First-principles data

## NiAg (Pmma, #51)
HISS results
remark: doubtful: the cell isn't fully relaxed
magnetic moment per atom: 0.51 Bohr magnetons per atom

## TiPt<sub>8</sub> (I4/mmm, #139), -1% [001] uniaxial strain
PET-OMat-S (machine-learned potential) results
average volume per atom: 15.4 Å3/atom
measured: unstrained TiPt8 (I4/mmm): volume 14.96 Å³/atom (diffraction)

## K2NaUCl6 (Fm-3m)
PBEsol+U results
magnetic moment per atom: 0.30 Bohr magnetons per atom

## Ba<sub>2</sub>GaTaO<sub>6</sub> (Fm-3m, #225)
mTASK results
remark: doubtful
hole effective mass (harmonic mean over directions): 1.332 m_0

## RuZn<sub>4</sub>Cd<sub>2</sub> (I4/mmm, #139)
optB86b-vdW results
calculated band gap: 0.00 eV

## VHfTaO<sub>6</sub> (P4<sub>2</sub>nm, #102)
DFT-PBEsol results
density of electronic states g(E) within roughly 0.4 eV on either side of the Fermi level: 0.374 states/eV per atom
spin polarisation near the Fermi level: 99.81 %
maximum local spin moment: 1.734 Bohr magnetons

## Sr<sub>2</sub>RuZrO<sub>6</sub> (P4/mmm, #123)
DFT-HSE06 results
magnetic moment per atom: 0.21 Bohr magnetons per atom

## In<sub>4</sub>NSb<sub>3</sub> (P3m1, #156)
DFT-HSE06 results
calculated band gap: 0.00 eV

## CaPt2GaSi (P4/nmm)
N12-SX results
density of electronic states g(E) within roughly 0.2 eV on either side of the Fermi level: 0.439 states/eV per atom

## InN (indium(III) nitride) (P4<sub>2</sub>/mnm, #136), -1% isotropic strain within the (001) plane
DFT-PBEsol results
average volume per atom: 16.0 Å3/atom
measured: unstrained InN (P63mc): volume 15.39 Å³/atom (diffraction)

## NbCu<sub>6</sub>Al<sub>5</sub> (Cmmm, #65)
DFT-PBEsol results
remark: doubtful: it relaxed to a cell whose proportions differ from the given one's by over 8%
average volume per atom: 13.3 Å3/atom

## zircon-type ytterbium orthovanadate
DFT-r2SCAN results
remark: doubtful
hole effective mass (harmonic mean over directions): 4.212 m_0

## Ag<sub>7</sub>Cu<sub>3</sub> (C2/m, #12), under 4 GPa pressure
DFT-r2SCAN results
average volume per atom: 15.1 Å3/atom

## CaReF<sub>6</sub> (R-3m, #166)
AM05 results
maximum local spin moment: 1.403 Bohr magnetons

## TlOBr (Pmmn, #59), with the lattice vectors of TlOCl
HSE06+D3(BJ) results
calculated minimum direct band gap: 1.873 eV

## Cu<sub>2</sub>GeSe<sub>3</sub> (copper germanium selenide) (Cc, #9), -1% [100] uniaxial strain
DFT-PBEsol results
average volume per atom: 21.2 Å3/atom
measured: unstrained Cu2GeSe3 (Cc): volume 21.48 Å³/atom (293 K, diffraction)

## Y<sub>4</sub>Au<sub>3</sub>Zn (P4/mmm, #123), -2% isotropic strain within the (001) plane
DFT-r2SCAN results
density of electronic states g(E) within roughly 0.2 eV on either side of the Fermi level: 0.573 states/eV per atom
avg. in-plane stress (+ = tension): -2.649 GPa

## Ta<sub>4</sub>MoSi<sub>3</sub> (I4/mcm, #140)
SevenNet-l3i5 (machine-learned potential) results
C<sub>44</sub>: 46.39 GPa
isotropic Poisson ratio (VRH): 0.335
longitudinal wave speed c<sub>L</sub> in a polycrystal: 5.000 km s⁻¹
transverse wave speed c<sub>T</sub> in a polycrystalline solid: 2.489 km s⁻¹
elastic Debye temperature θ<sub>D</sub>: 331.5 K

## CrPtNi<sub>6</sub> (P4/mmm, #123)
PET-OMat-S (machine-learned potential) results
incompressibility: 196 GPa

## Li2SiF6 (P321)
DFT-r2SCAN results
average electron effective mass: 0.66 m_0

## Cs<sub>3</sub>CuGe<sub>4</sub> (Pmmn, #59)
MACE-MPA-0 (machine-learned potential) results
remark: without LO-TO splitting
highest phonon wavenumber at q = 0 (without LO–TO splitting): 238 1/cm

## GaS (gallium(II) sulfide) (R-3m, #166), +2.4% [11-20] uniaxial strain
rev-vdW-DF2 results
calculated minimum direct band gap: 1.156 eV
measured: GaS (3-layer polytype, R-3m): band gap 2.55 eV (film, room-temperature photoluminescence)

## SnTiF<sub>6</sub> (Fm-3m, #225)
DFT (LDA) results
average electron effective mass: 2.95 m_0

## TaTi<sub>3</sub>Co<sub>12</sub> (Immm, #71)
DFT-r2SCAN results
remark: doubtful
first-shell Ti bond distance (max.): 2.605 Å

## Ba<sub>2</sub>SnTiO<sub>6</sub> (Fm-3m, #225)
PET-MAD-S 1.6 (machine-learned potential) results
average volume per atom: 13.4 Å3/atom

## Hf3S4SeTe (P3m1), -0.8% biaxial strain in the (0001) plane
rev-vdW-DF2 results
average volume per atom: 23.3 Å3/atom

## MgCd<sub>3</sub>S<sub>2</sub>Se<sub>2</sub> (R3m, #160), +3% isotropic strain within the (0001) plane
DFT-r2SCAN results
average volume per atom: 21.8 Å3/atom

## Co<sub>2</sub>Ir (I4/mcm, #140)
DFT-PBEsol results
E<sub>form</sub>: 0.45 eV/atom

## SrCuTiH<sub>6</sub> (F-43m, #216)
DFT-PBEsol results
lattice parameter along the a axis: 7.405 Å
calculated density: 3.354 g cm⁻³
average nearest-neighbor distance: 1.900 Å

## CrNi<sub>6</sub>Sn (P4/mmm, #123), -1% [001] uniaxial strain
DFT-r2SCAN results
average volume per atom: 11.7 Å3/atom

## TaIr (Pm-3m, #221)
DFT-HSE06 results
density of electronic states g(E) within roughly 0.2 eV on either side of the Fermi level: 0.994 states/eV per atom
average electron speed at the Fermi level: 5.921 10⁵ m/s

## Zn<sub>2</sub>SnGeN<sub>4</sub> (Pmn2<sub>1</sub>, #31)
WC results
remark: doubtful: it includes the strain energy of another functional's geometry
E<sub>form</sub>: -0.30 eV/atom